- CdSb (No. 61): vdW-DF2 compression modulus 26 GPa
- chalcopyrite CdGeAs₂: revTPSS compression modulus 55 GPa; vs experiment: bulk modulus = 69.7 GPa
- rock-salt BaSe: AM05 compression modulus 38 GPa; vs experiment: bulk modulus = 43.4 GPa
- Ti₂GeC MAX phase (No. 194): r2SCAN meta-GGA compression modulus 167 GPa; vs experiment: bulk modulus = 211 GPa (MAX phase)